Simulation summary

WAlN2 in P3m1 by r²SCAN -> electronic density of states near the Fermi level (within about 0.2 eV) 0.648 states/eV per atom, mean Fermi velocity ⟨v_F⟩ 2.447 10⁵ m/s
Ag2CuIn (11-20) in P3m1, no. 156, 8.9 Å thin film by GGA-PBEsol (remark: doubtful) -> electronic density of states near the Fermi level (within about 0.2 eV) 0.410 states/eV per atom
Fe3CoPdNi (010) in Amm2, no. 38, 7.3 Å thin film by GGA-PBEsol -> electronic density of states near the Fermi level (within about 0.2 eV) 1.034 states/eV per atom, degree of spin polarisation around E_F -69.74 %, largest on-site spin moment 2.936 μ_B
BaSrRuO4 (100) in I4mm, no. 107, 9.7 Å thin film by GGA-PBEsol -> electronic density of states near the Fermi level (within about 0.2 eV) 0.687 states/eV per atom
gray antimony (Sb), (0001) surface plane, 7.4 Å thin film by PBEsol+SOC (remark: doubtful: the k-mesh, or the interpolation on it, may be too coarse) -> electronic density of states near the Fermi level (within about 0.2 eV) 0.104 states/eV per atom
NiFe (11-20) in R-3m, no. 166, 3.8 Å thin film by r²SCAN -> electronic density of states near the Fermi level (within about 0.2 eV) 0.763 states/eV per atom, degree of spin polarisation around E_F -53.95 %, largest on-site spin moment 3.122 μ_B
PtAgCu3 (11-20) in R3m, no. 160, 5.5 Å thin film by r²SCAN -> electronic density of states near the Fermi level (within about 0.2 eV) 0.394 states/eV per atom
Co in Fm-3m by PW91 -> electronic density of states near the Fermi level (within about 0.2 eV) 1.130 states/eV per atom, mean Fermi velocity ⟨v_F⟩ 3.786 10⁵ m/s, degree of spin polarisation around E_F -73.47 %, largest on-site spin moment 1.664 μ_B [measured: Co (cubic close-packed (fcc), nanocrystalline, Fm-3m): ordered moment = 1.8 μB (film, 21.6 nm, for Co, 300 K, SQUID magnetometry)]
CuZn (11-20) in R-3m, no. 166, 3.9 Å thin film by LDA -> electronic density of states near the Fermi level (within about 0.2 eV) 0.445 states/eV per atom
Nb4C3 in R3m, (11-20) surface, 7.8 Å film by GGA-PBE -> electronic density of states near the Fermi level (within about 0.2 eV) 0.706 states/eV per atom
fluorite-type CoSi2 in Fm-3m, (111) surface, 9.2 Å film by RPBE -> electronic density of states near the Fermi level (within about 0.2 eV) 0.693 states/eV per atom
TaW2 in Fmmm, (001) surface, 13.5 Å film by GGA-PBEsol -> electronic density of states near the Fermi level (within about 0.2 eV) 0.603 states/eV per atom
CaPd2As2 in I4/mmm, no. 139 by r²SCAN -> electronic density of states near the Fermi level (within about 0.2 eV) 0.356 states/eV per atom
Li5In4, thin film exposing the (0001) face, approximately 9 Å thick, {111} in cubic notation by GGA-PBEsol -> electronic density of states near the Fermi level (within about 0.2 eV) 0.274 states/eV per atom
SrCu2Ga (11-20) in R-3m, no. 166, 6.4 Å thin film by GGA-PBEsol -> electronic density of states near the Fermi level (within about 0.2 eV) 0.628 states/eV per atom
PtZnSn2 (10-10) in P-3m1, no. 164, 7.6 Å thin film by GGA-PBE -> electronic density of states near the Fermi level (within about 0.2 eV) 0.612 states/eV per atom
CaFeCoP2 (100) in I-4m2, no. 119, 5.7 Å thin film by GGA-PBE (remark: doubtful) -> electronic density of states near the Fermi level (within about 0.2 eV) 0.960 states/eV per atom
Li2AgP (0001) in P63/mmc, no. 194, 15.3 Å thin film by r²SCAN -> electronic density of states near the Fermi level (within about 0.2 eV) 0.053 states/eV per atom
Mo2GeSi3 in Amm2, (010) surface, 4.6 Å film by GGA-PBEsol -> electronic density of states near the Fermi level (within about 0.2 eV) 0.686 states/eV per atom
Ni2GeSi in Pmc21 by GGA-PBE -> electronic density of states near the Fermi level (within about 0.2 eV) 0.305 states/eV per atom
IrCo2 in C2/c, no. 15 by GGA-PBEsol -> electronic density of states near the Fermi level (within about 0.2 eV) 1.345 states/eV per atom, degree of spin polarisation around E_F 0.17 %, largest on-site spin moment 1.539 μ_B
aluminum (Al), thin film exposing the (110) face, t ≈ 7 Å, outermost Al atoms replaced with In by GGA-PBEsol -> electronic density of states near the Fermi level (within about 0.2 eV) 0.500 states/eV per atom
SnSTe in P3m1 by WC -> electronic density of states near the Fermi level (within about 0.2 eV) 0.325 states/eV per atom
PdSe2 in Pa-3, (010) surface, 12.5 Å film by r²SCAN -> electronic density of states near the Fermi level (within about 0.2 eV) 0.421 states/eV per atom